First-principles data

Within r2SCAN+rVV10, orthorhombic Mo3Rh4Ir (Cmm2, orthorhombic) is found to have a ΔEf of -0.13 eV/atom.

Within HSE06, tetragonal Ag2CuIn2 (I4mm, tetragonal) is found to have a ΔEf of 0.03 eV/atom.

As measured, ZnS (16-layer polytype, P63mc) has a volume of 19.78 Å³/atom (diffraction). Within HSE06, 9R-zinc sulfide is found to have a V/N of 20.0 Å³ per atom.

orthorhombic Cs3H2F (Cmcm, orthorhombic) was studied in WC, where its hole eff. mass (directional harmonic avg.) equals 0.802 m_0, its isotropic shear modulus μ (Hill approximation) equals 9.68 GPa, its VRH-averaged elastic modulus E equals 23.90 GPa, its max. Γ phonon freq. (computed cell) equals 593.8 1/cm, its E − E(I4/mmm ordering) equals -1.458 meV/atom and its νH equals 0.235.

rhombohedral Zn3InAlSe6 (R3, rhombohedral) was studied in MVS, where its hole eff. mass (directional harmonic avg.) equals 0.629 m_0.

Within rVV10+SOC, cubic nickel dioxide (NiO2) (Fm-3m, cubic) (remark: doubtful: it includes the strain energy of another functional's geometry) is found to have a relative energy vs. the P-3m1 polymorph of 387.2 meV/atom.

trigonal Y2N3 (P-3m1, trigonal) was studied in PBEsol, where its crystal density equals 5.247 g cm⁻³, its average nearest-neighbor distance equals 2.321 Å, its a-axis length equals 3.783 Å, its cell parameter along the c axis equals 5.612 Å and its mean Y-site bond distance (CN = 7) equals 2.402 Å.

cubic double perovskite strontium aluminum niobate was studied in BEEF-vdW, where its ΔEf equals -3.09 eV/atom.

orthorhombic AgMnSnSe4 (Imma, orthorhombic) was studied in WC, where its electronic DOS in a window of about ±0.4 eV centered on the Fermi energy equals 0.386 states/eV per atom, its near-EF spin polarization equals -17.71 % and its largest on-site spin moment equals 2.675 μ_B.

Within HSE06+D3, rhombohedral C3H12AlN (R3m, rhombohedral) (biaxial ε∥ = +3.6%, (11-20) plane) is found to have an electron effective mass m* of 1.50 m_0.

rhombohedral Mg2YTaO6 (R3, rhombohedral) was studied in HSE06, where its theoretical band-gap energy equals 6.16 eV.

Measurements on unstrained CdTe (cubic, F-43m) find a density of 5.87 g/cm³ (300 K). rock salt cadmium telluride (Fm-3m, cubic) (biaxial ε∥ = +0.75%, (110) plane) was studied in r2SCAN, where its crystal density equals 7.021 g cm⁻³, its average nearest-neighbor distance equals 3.043 Å, its shortest Cd–neighbor distance in the first coordination shell equals 3.043 Å, its first-shell Cd bond distance (max.) equals 3.065 Å and its strain perpendicular to the (110) plane equals -0.693 %.

cubic Mn3Ir (Pm-3n, cubic) was studied in MACE-MPA-0 (machine-learned potential) (remark: not the ground state), where its ΔEf equals -0.13 eV/atom.

orthorhombic BaBiCuSe3 (Cmcm, orthorhombic) was studied in MACE-MPA-0 (machine-learned potential), where its V/N equals 27.6 Å³ per atom.

Mg3Pt2Ga4 (C2/m) was studied in PBEsol, where its electronic DOS in a window of about ±0.2 eV centered on the Fermi energy equals 0.272 states/eV per atom.

monoclinic magnesium pyrovanadate (Mg2V2O7) (C2/m, monoclinic) was studied in r2SCAN, where its bulk modulus K equals 120 GPa.

monoclinic C8H4Br2O2 (C2/c, monoclinic) was studied in OFR2, where its theoretical direct band gap equals 3.585 eV.

rhombohedral Cr3GaTiSe8 (R3m, rhombohedral) (↑↑ spin arrangement) was studied in PBEsol, where its electronic DOS in a window of about ±0.4 eV centered on the Fermi energy equals 0.267 states/eV per atom, its near-EF spin polarization equals 74.48 % and its largest on-site spin moment equals 2.807 μ_B.

tetragonal Ru4CoPtAl6 (P4/mmm, tetragonal) (biaxial ε∥ = -0.5%, (001) plane) was studied in PET-OMat-S (machine-learned potential), where its total energy per atom referenced to zero strain equals 0.640 meV/atom and its mean in-plane stress σ∥ (positive = tensile) equals -1.529 GPa.

Within PET-OMat-S+D3(BJ) (machine-learned potential), trigonal Ti2Sn2S5Se3 (P3m1, trigonal) is found to have a V/N of 21.7 Å³ per atom.

When ZnS0.5Te0.5 (alloy) is measured, the band gap is 2.36 eV. Zn2STe (I-42d) was studied in r2SCAN50, where its theoretical band-gap energy equals 5.00 eV.

orthorhombic CrOs3 (Pmmn, orthorhombic) was studied in HSE06, where its electronic DOS in a window of about ±0.2 eV centered on the Fermi energy equals 0.598 states/eV per atom.

trigonal Pb3Hg3S4Te2 (P3m1, trigonal) was studied in SOGGA, where its ΔEf equals -0.16 eV/atom.

orthorhombic scandium(III) sulfide (Sc2S3) (Fddd, orthorhombic) (+0.8% [001] uniaxial strain) was studied in HSE06, where its first-shell Sc bond distance (max.) equals 2.622 Å and its avg. transverse strain εT equals -0.182 %.

MgCdBe2Se4 (P3m1) was studied in r2SCAN+D3(BJ), where its ΔEf equals -0.90 eV/atom.

Within vdW-DF3-opt2, SbCl5 (P21/c) (at 2 GPa) is found to have a hole eff. mass (directional harmonic avg.) of 2.035 m_0.

Within optB86b-vdW, cubic TaCo2 (Fd-3m, cubic) is found to have an electronic DOS in a window of about ±0.2 eV centered on the Fermi energy of 1.470 states/eV per atom, a near-EF spin polarization of -11.67 % and a largest on-site spin moment of 0.234 μ_B.

As measured, unstrained CuAlSe2 (I-42d) has a volume of 21.54 Å³/atom (diffraction). Within SCAN, chalcopyrite CuAlSe2 (I-42d) (+0.5% uniaxial strain along [001]) is found to have a V/N of 21.5 Å³ per atom.

Within HSE06, Rb2CoF6 (Fm-3m) (on the lattice of Cs2CoF6) is found to have a theoretical band-gap energy of 2.38 eV.

trigonal Mo2Ta2S3Te5 (P3m1, trigonal) was studied in r2SCAN+rVV10, where its crystal density equals 7.647 g cm⁻³, its average nearest-neighbor distance equals 2.608 Å, its a-axis length equals 3.466 Å and its cell parameter along the c axis equals 26.89 Å.

TaCoSi (F-43m) was studied in PBEsol, where its ΔEf equals -0.67 eV/atom.

1T-TaS2 (P-3m1) was studied in r2SCAN+D3(BJ), where its electronic DOS in a window of about ±0.2 eV centered on the Fermi energy equals 0.509 states/eV per atom, its Fermi velocity averaged over the Fermi surface equals 5.263 10⁵ m/s and its relative energy vs. the P-6m2 polymorph equals 16.65 meV/atom.